Simulation summary

formula  space group  case  theory  theoretical electronic band gap [eV]  measured
silicon phosphide  R3m, no. 160  -  HSE12s  0.8  SiP (Cmc21): band gap 1.71 eV
ZrHfCSi  Pmn2$_{1}$, no. 31  -  HSE12s  0.0  -
MoTaNb$_{4}$  P$\bar{3}$m1, no. 164  -  DFT (r2SCAN)  0.0  -
In$_{2}$Ag$_{2}$TeSe$_{3}$  C2, no. 5  -  DFT (r2SCAN)  0.4  -
BiTl$_{2}$YSe$_{4}$  P2/m, no. 10  -  hybrid DFT (HSE06)  1.0  -
bismuth tungstate  Aea2, no. 41  at p = 2 GPa  TASK  2.7  -
Al$_{2}$CuCo$_{3}$  P4mm, no. 99  ε$_{biax}$ = +3% in the (001) plane  AM05  0.0  -
tin monosulfide  Cmc2$_{1}$, no. 36  ε$_{biax}$ = -4.5% in the (001) plane  hybrid DFT (HSE06)  1.3  unstrained SnS (orthorhombic, Pnma): band gap 1.11 eV (single crystal, 77 K, indirect, optical absorption)
Cd$_{2}$Ti  P4/nmm, no. 129  at the lattice parameters of TiAg$_{2}$  hybrid DFT (HSE06)  0.0  -
Pd$_{3}$CaGe  P4mm, no. 99  -  hybrid DFT (HSE06)  0.0  -
Zn4Si  Im-3m  on the lattice of Au4Si  HISS  0.0  -
GaAl2As3  P3m1  +2% biaxial strain in the (10-10) plane, other dimensions held  PBE0-1/3  2.9  -
Li$_{3}$Fr$_{2}$I$_{2}$Br$_{3}$  C2/m, no. 12  -  hybrid DFT (HSE06)  5.0  -
indium oxide  R$\bar{3}$, no. 148  +1.5% shear deformation between [11$\bar{2}$0] and [1$\bar{1}$00]  SCAN+rVV10  1.7  unstrained In2O3 (cubic, Ia-3): band gap 2.8 eV
LiAgSe  F-43m  -  rSCAN  0.6  -
Sn$_{2}$Pb$_{3}$Se$_{4}$Te  R3m, no. 160  +2.25% shear deformation between [0001] and [1$\bar{1}$00]  hybrid DFT (HSE06)  0.5  -